Comparing methods with experiment: volume

K2Cr3Cl2F6 (P21/c)
- calculated, r2SCAN+U: 17.65 Å³/atom
- expt.: 17.41 Å³/atom (293 K, diffraction)

Ba2Nb2TeO10 (Pbca)
- calculated, r2SCANh: 14.97 Å³/atom
- calculated, DFT (r2SCAN): 15.07 Å³/atom
- calculated, r2SCAN+rVV10: 14.84 Å³/atom
- expt.: 14.90 Å³/atom (diffraction)

Ce3Ga4Cl (I4/mcm)
- calculated, DFT (r2SCAN): 23.03 Å³/atom
- expt.: 23.09 Å³/atom (293 K, diffraction)

C16H12NiO12 (P-1)
- calculated, r2SCAN+rVV10: 8.87 Å³/atom
- expt.: 9.52 Å³/atom (298 K, diffraction)

tau7-Fe2Al3Si3
- calculated, DFT (r2SCAN): 12.99 Å³/atom
- expt.: 13.52 Å³/atom (294 K, diffraction)

C12I4F6 (P21212)
- calculated, r2SCAN+rVV10: 17.89 Å³/atom
- expt.: 18.38 Å³/atom (110 K, diffraction)

Ca4Ir8As7 (P21/m)
- calculated, DFT (r2SCAN): 18.63 Å³/atom
- expt.: 18.55 Å³/atom (diffraction)

Na2BeF4 (Pnma)
- calculated, r2SCAN+rVV10: 11.46 Å³/atom
- expt.: 12.49 Å³/atom (diffraction)